Computed values

LDA predicts that Ga6N2P3As (space group P3m1) (+4.5% [1-100]/[0001] shear strain) has a calculated band-gap energy of 0.00 eV.
PBEsol predicts that TeO2 (space group Ima2) (+3% [001]/[100] shear strain) has a calculated band-gap energy of 2.51 eV. Measurements on unstrained TeO2 (amorphous) find an optical gap of 3.44 eV.
WC predicts that HgPbTe2 (space group P6_3mc) has a calculated band-gap energy of 0.36 eV.
HISS+SOC predicts that TiSn4 (space group Cmmm) has a calculated band-gap energy of 0.00 eV.
LDA predicts that AsTaO4 (space group Cmc2_1) has a calculated band-gap energy of 2.70 eV.
HSE06 predicts that Al7NSb6 (space group I-4m2) has a calculated band-gap energy of 0.76 eV.
HSE06+D3 gives Xe (space group Im-3m) (at 4.5 GPa) a calculated band-gap energy of 7.51 eV. Experiment gives Xe (fcc, Fm-3m) at ambient pressure a band gap of 9.3 eV.
LDA predicts that TiHfCN (space group P4/mmm) has a calculated band-gap energy of 0.00 eV.
r²SCANh predicts that Na2CeN2 (space group P-3m1) has a calculated band-gap energy of 2.41 eV.
revTPSS predicts that RuAl2 (space group I4/mmm) (under uniaxial strain of +1% in the [001] direction, other dimensions fixed) has a calculated band-gap energy of 0.00 eV. In experiments on unstrained RuAl2 (Fddd), the band gap is 0.3 eV (polycrystal, 95% dense, Arrhenius fit of resistivity above 500 K).
revM11 gives Pb2CaB6O12 (space group R-3) ((0001)-plane biaxial strain: -0.75%) a calculated band-gap energy of 10.68 eV.
AM05 predicts that In4GaScN6 (space group P3) (on the lattice of In4GaAlN6) has a calculated band-gap energy of 1.06 eV.
GW (G₀W₀@PBEsol) gives LiScPb2O6 (space group R3) a calculated band-gap energy of 1.93 eV.
r²SCAN+rVV10 predicts that Ta2MoS4Se2 (space group P3m1) has a calculated band-gap energy of 0.00 eV.
HSE06 gives Ti4CrN4 (space group I4/m) (+3.6% biaxial strain in the (001) plane, other dimensions held) a calculated band-gap energy of 0.00 eV.
r2SCAN gives NbGe (space group Immm) (under uniaxial strain of +1.5% in the [100] direction, other dimensions fixed) a calculated band-gap energy of 0.00 eV.